crystal; space group; system; method; calculated bandgap energy [eV]; experimental value
anti-CdCl2-type Cs2O; R-3m; +1% biaxial strain in the (0001) plane; PBEsol; 0.88; Cs2O (R-3m): band gap = 2.0 eV (n-type)
GeSi2O6; C222; -; r²SCAN+rVV10; 4.86; -
CoPdPt2Ge2Si2; #107; +0.5% isotropic strain within the (001) plane; LAK; 0.00; -
ordered Hf0.5Ti0.5O2; #4; +1% [100] uniaxial strain; HSE06; 4.02; Hf0.5Ti0.5O2 (orthorhombic, Pbcn): optical gap = 3.42 eV (film, annealed, indirect allowed transition, XPS Hf:Ti 0.38:0.62, optical absorption)
Si2CGe; #115; -2% isotropic strain within the (001) plane; SCAN; 0.00; -
KScO2; #166; -1.6% isotropic strain within the (0001) plane; PW91; 3.67; -
cubic BAs; F-43m; -; TPSS; 1.19; band gap = 1.82 eV (cubic (zinc blende), single crystal, 300 K, UV-visible absorption)
PtNi2; #139; -; r2SCAN; 0.00; -